Calculated properties

Compound  Space group  Case  Theory  Remark  Result  observed
Sr2SnO4  P21/c  +0.8% uniaxial strain along [010]  PBEsol  doubtful  harmonic mean of the directional hole effective masses 3.173 m_e  -
KNbI5Cl  P1  -  HSE06  -  theoretical lowest direct band-gap energy E_dir 1.356 eV  -
aluminum scandium indium nitride Al₃Sc₂In₂N₇  I4/mmm  -  PET-OMat-S (machine-learned potential)  -  V/N 10.8 Å³ per atom  -
LuAlO3  R3m  -  Hartree-Fock  -  median optical transition energy 20.89 eV  -
Zr8Zn4InGa3  Immm  -3% biaxial strain in the (010) plane  r²SCAN  -  lattice parameter a 5.916 Å; unit cell dimension b 8.235 Å; c 12.12 Å; theoretical density 7.397 g/cm3; average nearest-neighbor distance ⟨d_NN⟩ 2.911 Å; shortest Zr nearest-neighbour distance 2.898 Å  -
intermetallic Ti₂Ta₂CoAl₇  Imm2  -1.5% biaxial strain in the (001) plane, other dimensions held  PBEsol  -  density of states within about 0.4 eV of the Fermi energy 0.580 states/eV per atom; spin polarization around the Fermi energy -1.41 %; largest on-site spin moment 0.360 μ_B; E(ε) − E(0) 7.354 meV atom⁻¹; mean in-plane normal stress in the tension-positive convention -5.199 GPa  -
WSn₃S₄Se₄  R3m  -  SCAN  doubtful: it includes the strain energy of another functional's geometry  ΔE_f -0.34 eV/atom  -
Zn2LaBiO6  R-3  +5.4% shear strain between [11-20] and [1-100]  GW (G0W0 from r2SCAN)  -  theoretical VBM–CBM gap 3.62 eV  -
barium strontium mercury phosphide BaSrHgP₂  Cmc2₁  -  LDA  -  theoretical VBM–CBM gap 0.49 eV  -
Ti₂Cr₂CN₃  Cmm2  -  MACE-MPA-0 (machine-learned potential)  -  V/N 9.0 Å³ per atom  -
cesium sodium osmium oxide CsNaOsO₄  I4̄  -  BLYP  -  V/N 25.2 Å³ per atom  -
intermetallic Fe₂Al  P3̄m1  -  WC  -  density of states within about 0.2 eV of the Fermi energy 0.574 states/eV per atom; mean Fermi speed 4.464 10⁵ m/s; spin polarization around the Fermi energy -16.89 %; largest on-site spin moment 2.205 μ_B  -
intermetallic CrCu₃  I4/mmm  -  PET-OMat-S (machine-learned potential)  -  ΔE_f 0.22 eV/atom  -
Si₅Ge₆C  P3m1  +1.5% uniaxial strain along [0001]  GFN1-xTB (tight binding)  -  V/N 21.6 Å³ per atom  -
Pb₃Cd₃S₂Se₄  P3̄m1  -  OFR2  -  theoretical lowest direct band-gap energy E_dir 0.729 eV  -
SiTe  C2  -0.5% uniaxial strain along [100]  HSE06+D3  -  lattice parameter a 8.697 Å; unit cell dimension b 4.072 Å; c 7.436 Å; theoretical density 4.164 g/cm3; average nearest-neighbor distance ⟨d_NN⟩ 2.449 Å; shortest Te nearest-neighbour distance 2.522 Å  -
intermetallic MnCr₂Co₅  Cmmm  -  PBEsol  -  ΔE_f -0.01 eV/atom  -
intermetallic Ta₄Ru₂NiAl₉  P4mm  -  optB86b-vdW  -  theoretical VBM–CBM gap 0.00 eV  -
TiNiAl6  C2  -0.8% uniaxial strain along [100]  HSE06  -  V/N 14.8 Å³ per atom  -
CdHg5Te6  P3m1  -  r²SCAN  -  theoretical VBM–CBM gap 0.00 eV  -
cadmium titanium oxide CdTiO₃  Pnma  +0.8% uniaxial strain along [001]  PBEsol  -  theoretical lowest direct band-gap energy E_dir 2.184 eV  unstrained CdTiO3 (Pnma): band gap 2.8 eV (powder, diffuse reflectance)
corundum-type V2O3  R-3c  +1% uniaxial strain along [11-20]  HSE06  -  net magnetic moment μ 0.80 Bohr magnetons per atom  -
tungsten molybdenum oxide W₃MoO₁₂  I4mm  -2% biaxial strain in the (110) plane  r²SCAN  doubtful  harmonic mean of the directional hole effective masses 1.604 m_e  -
copper zirconium sulfide Cu₂ZrS₃  P2₁/m  -  rVV10  -  ΔE_f -0.89 eV/atom  -
intermetallic SrIrPd  Imma  -  r²SCAN  -  Debye temperature from elastic wave velocities 269.0 K  -
sodium chromium sulfide NaCrS₂  P3̄m1  -  revTPSS  -  ΔE_f -1.00 eV/atom  -
lanthanum lutetium oxide LaLuO₃  P3m1  -0.8% biaxial strain in the (11-20) plane  PBEsol  -  V/N 14.2 Å³ per atom  -
vanadium niobium oxide VNbO₅  P4/nmm  +1.5% uniaxial strain along [100]  optB88-vdW  -  harmonic mean of the directional hole effective masses 2.253 m_e; E(ε) − E(0) 1.268 meV atom⁻¹; σ (uniaxial, tension positive) 2.055 GPa  -
intermetallic Ag₃Bi₂  C2/m  -  MACE-MPA-0 (machine-learned potential)  without LO-TO splitting  ω_max(Γ) 156 cm⁻¹  -
Hg₅ZnS₂Te₄  P3m1  -  r²SCAN  without LO-TO splitting  ω_max(Γ) 298 cm⁻¹  -
Mg₂ZnSe₂Te  I4̄m2  +3.38% shear strain between [100] and [001]  PET-MAD-S 1.6 (machine-learned potential)  -  E(ε) − E(0) 2.740 meV atom⁻¹; τ 0.879 GPa  -
La₄CSeS  Imma  -  PBEsol  -  density of states within about 0.4 eV of the Fermi energy 0.681 states/eV per atom  -